GdLaBr6, ultrathin sheet by r2SCAN → largest spin moment on one atom 6.765 μB
rock-salt ZrN [Fm-3m] by revTPSS → bulk modulus 261 GPa [observed: bulk modulus 248 GPa]
tetragonal InMn2AlSn2 [P4mm], AFM, alternating (001) planes by PBE → net moment 0.0 μB per atom
Zr2SeTe3 [P3m1], -2.4% uniaxial strain along [1-100] by rVV10 → volume 30 Å³ per atom
trigonal AlBN2 [P3m1], at a pressure of 5 GPa by LDA → hole mass (harmonic mean over directions) 0.921 m_e
monoclinic MoSeTe [Pm] by rSCAN (remark: doubtful: it includes the strain energy of another functional's geometry) → energy of formation -0.4 eV per atom
NbRh [P4/mmm] by rSCAN → energy of formation -0.5 eV per atom
orthorhombic ZrTaNbN3 [Amm2], -1.5% uniaxial deformation along [100] by PBE → density of states within about 0.4 eV of the Fermi level 0.322 states/eV per atom
Pb6SeTe5 [P-3m1], +1% uniaxial strain along [11-20] by r2SCAN (remark: doubtful) → hole mass (harmonic mean over directions) 0.129 m_e
marcasite FeS2 [Pnnm], biaxial ε∥ = -2%, (001) plane by r2SCAN → volume 13 Å³ per atom [observed: unstrained FeS2 (Pnnm): volume 13.61 Å³/atom (diffraction)]
BaSrAl2As2 [Pm] by r2SCAN (remark: doubtful: it includes the strain energy of another functional's geometry) → energy of formation -0.7 eV per atom
monoclinic Al3Ga3P2As4 [Cm] by PET-OMat-S (machine-learned potential) → shear modulus (Hill average) 41.76 GPa, Young's modulus (Hill average) 104.0 GPa, Poisson's ratio (Hill average) 0.244, Vickers hardness (empirical estimate) 6.306 GPa, longitudinal speed of sound in a polycrystal 5.572 km/s, transverse speed of sound in a polycrystal 3.240 km/s
trigonal Hf2As2S [P-3m1] by PBEsol → lowest optical phonon at the zone centre (negative if imaginary) 34.16 cm⁻¹
tetragonal HgPbS2 [P4/mmm] by PBEsol → energy of formation -0.3 eV per atom
TiNbVN3 [C2/m] by MACE-MPA-0 (machine-learned potential) → volume 10 Å³ per atom
rhombohedral SnP3 [R-3m] by PBE → volume 22 Å³ per atom [observed: volume 20.65 Å³/atom (diffraction)]